r2SCAN+SOC run on MgZn4SSe4 in R3m (remark: doubtful: it includes the strain energy of another functional's geometry) finished: heat of formation = -1.0 eV per atom
MVS run on tetragonal CaSrO2 in P4/nmm, superlattice, 2/2 stacking (remark: doubtful) finished: m_e* = 0.53 m_0
PBEsol+D3(BJ) run on tetragonal Si5C in I-4m2, at 5 GPa finished: computed band-gap energy = 0.0 eV
GGA-PBEsol run on L12 Rh3Ta, shear strain of +4.5% between the [110] and [001] directions finished: near-Fermi-level density of states (DOS, window half-width ≈ 0.2 eV) = 0.525 states/eV per atom, mean Fermi velocity ⟨v_F⟩ = 5.325 10⁵ m/s, energy relative to the unstrained structure = 19.02 meV atom⁻¹, shear stress τ = 9.504 GPa
LDA run on rhombohedral Lu2CCl2 in R-3m finished: atomic volume = 19 Å³ per atom
PBEsol+SOC run on trigonal Ni2AlMo3 in P3m1 finished: near-Fermi-level density of states (DOS, window half-width ≈ 0.2 eV) = 0.977 states/eV per atom
GGA-PBEsol run on NbW2RuC4 in Cmm2 finished: computed band-gap energy = 0.0 eV
r²SCAN run on monoclinic Zn4Pd2LaCa3 in C2 finished: near-Fermi-level density of states (DOS, window half-width ≈ 0.4 eV) = 0.509 states/eV per atom, Hill shear modulus = 22.95 GPa, aggregate Young's modulus Y (VRH) = 60.59 GPa, max. Γ phonon freq. (computed cell) = 237.7 cm^-1, mixing energy relative to Ca2PdZn2 and La2PdZn2 in the Immm structure = 4.701 meV atom⁻¹, ν_VRH = 0.320
PET-OMAD-S (machine-learned potential) run on orthorhombic Al2BaSe2Te2 in Cccm finished: heat of formation = -1.0 eV per atom
r²SCAN run on orthorhombic Ga2AuZnBa in Imm2 finished: intrinsic resistivity at 300 K = 31 μΩ cm
PET-MAD-S 1.6 (machine-learned potential) run on monoclinic AlWO4 in C2/m (remark: without LO-TO splitting) finished: highest phonon wavenumber at q = 0 (without LO–TO splitting) = 890 cm^-1
PET-OMat-S (machine-learned potential) run on orthorhombic Al4AsSb3 in Pmm2 (remark: without LO-TO splitting) finished: highest phonon wavenumber at q = 0 (without LO–TO splitting) = 340 cm^-1
r²SCAN run on scheelite-type zirconium germanate, +3% (001) biaxial strain (remark: without LO-TO splitting) finished: highest phonon wavenumber at q = 0 (without LO–TO splitting) = 748 cm^-1; vs measured: unstrained ZrGeO4 (I41/a): highest zone-centre phonon 802 cm⁻¹ (powder, Raman spectroscopy)
HSE run on Ce4Mn4SiGe3 in I4mm, at 10 GPa finished: near-Fermi-level density of states (DOS, window half-width ≈ 0.4 eV) = 0.687 states/eV per atom
LDA run on Sc3InN4 in P4/mmm, +1.5% uniaxial strain along [001] finished: atomic volume = 11 Å³ per atom
PBEsol+SOC run on hexagonal ruthenium monoboride in P63/mmc finished: near-Fermi-level density of states (DOS, window half-width ≈ 0.2 eV) = 0.773 states/eV per atom, mean Fermi velocity ⟨v_F⟩ = 3.797 10⁵ m/s